Simulation summary

At the HSE level, trigonal F₆Mg₂Pb (P3̄1m) shows a theoretical smallest valence-to-conduction band gap at the same k-point of 6.804 eV.
When bulk CdBr2 (R-3m) is measured, the band gap is 4.5 eV. According to evGW0@PBEsol, a two-dimensional (2D) nanosheet of hexagonal cadmium dibromide (P6₃mc) (N = 2 layers) has a theoretical smallest valence-to-conduction band gap at the same k-point of 5.364 eV.
At the HSE level, the orthorhombic In₃P₂Sb(110) surface (Cmc2₁) (4.2 Å thin film) shows a theoretical smallest valence-to-conduction band gap at the same k-point of 2.583 eV.
Experiment gives Br4Cs2I2Sn (alloy, Fm-3m) a band gap of 1.63 eV (film, from diffuse reflectance spectra). At the HSE12 level, tetragonal Br₄Cs₂I₂Sn (I4/mmm) shows a theoretical smallest valence-to-conduction band gap at the same k-point of 2.263 eV.
According to HSE, the (11-20) surface of BaSbAsO6 (P312) (10.3 Å film) has a theoretical smallest valence-to-conduction band gap at the same k-point of 4.413 eV.
According to HSE, the (010) surface of Hg3STe2 (Cmc21) (7.7 Å film) has a theoretical smallest valence-to-conduction band gap at the same k-point of 1.419 eV.
Experimentally, bulk BaCu2Se2 (Pnma) has a band gap of 1.63 eV (diffuse reflectance). According to HSE, the trigonal BaCu₂Se₂(112̄0) surface (P3̄m1) (6.3 Å thin film) has a theoretical smallest valence-to-conduction band gap at the same k-point of 1.941 eV.
At the HISS level, the monoclinic AlAs₂Ga₂N(010) surface (Cm) (7.5 Å thin film) shows a theoretical smallest valence-to-conduction band gap at the same k-point of 2.447 eV.
According to GGA-PBEsol, the orthorhombic scandium orthotantalate(100) surface (Pmn2₁) (5.9 Å thin film) has a theoretical smallest valence-to-conduction band gap at the same k-point of 4.248 eV.
At the HISS level, a sheet of Al2S2Se (C2/m) (4 layers) shows a theoretical smallest valence-to-conduction band gap at the same k-point of 3.624 eV and a hole eff. mass (directional harmonic avg.) of 0.399 m₀.
At the r²SCAN level, the rhombohedral Pb₄SeSnTe₄(112̄0) surface (R3̄m) (9.0 Å thin film) shows a theoretical smallest valence-to-conduction band gap at the same k-point of 1.090 eV.
According to HSE, the (11-20) surface of MgCd2ZnSe4 (P3m1) (6.3 Å film) has a theoretical smallest valence-to-conduction band gap at the same k-point of 2.949 eV.
At the HSE level, rhombohedral F₃Na (R3̄m) shows a theoretical smallest valence-to-conduction band gap at the same k-point of 4.481 eV.
Measurements on bulk SiO2 (P42/mnm) find an optical gap of 8.75 eV (single crystal, 290 K, optical absorption threshold). At the N12-SX level, the α-cristobalite silicon(IV) oxide(001) surface (P4₁2₁2) (10.6 Å thin film) shows a theoretical smallest valence-to-conduction band gap at the same k-point of 5.678 eV.
According to WC, the trigonal CF₂Y₂(112̄0) surface (P3̄m1) (5.4 Å thin film) has a theoretical smallest valence-to-conduction band gap at the same k-point of 0.507 eV.
At the HISS level, the tetragonal Cl₂F₂Fr₂Hg(100) surface (I4/mmm) (9.9 Å thin film) shows a theoretical smallest valence-to-conduction band gap at the same k-point of 4.973 eV.
Measurements on bulk BaTa2O6 (tetragonal, P4/mbm) find a band gap of 3.8 eV. According to HISS+SOC, the monoclinic barium metatantalate(110) surface (C2/m) (14.3 Å thin film) has a theoretical smallest valence-to-conduction band gap at the same k-point of 6.523 eV.
According to HSE03, the orthorhombic Pb₃SeTe₂(100) surface (Pmmn) (8.9 Å thin film) has a theoretical smallest valence-to-conduction band gap at the same k-point of 1.303 eV.
At the HSE level, SrGaAlS4 (P4/nbm) shows a theoretical smallest valence-to-conduction band gap at the same k-point of 4.082 eV and a hole eff. mass (directional harmonic avg.) of 0.859 m₀.
At the GGA-PBEsol level, the tetragonal La₂Ni₂O₅(101) surface (P4₂/m) (8.3 Å thin film) (remark: doubtful: the cell isn't fully relaxed) shows a theoretical smallest valence-to-conduction band gap at the same k-point of 0.453 eV.
According to r²SCAN, the (11-20) surface of B4P2AsSb (R3m) (6.7 Å film) has a theoretical smallest valence-to-conduction band gap at the same k-point of 0.902 eV.
According to HSE, the trigonal CuLaMgP₂(112̄0) surface (P3m1) (8.2 Å thin film) has a theoretical smallest valence-to-conduction band gap at the same k-point of 1.738 eV.
According to HSEsol, PbZnSeTe (P3m1) has a theoretical smallest valence-to-conduction band gap at the same k-point of 0.733 eV and a hole eff. mass (directional harmonic avg.) of 0.445 m₀.
According to r²SCAN, a (100)-oriented film of Ge₃O₈Zn₂ (film thickness ~10 Å, plane indexed on the ordered lattice, Cd replacing the outermost Zn atoms) has a theoretical smallest valence-to-conduction band gap at the same k-point of 2.243 eV.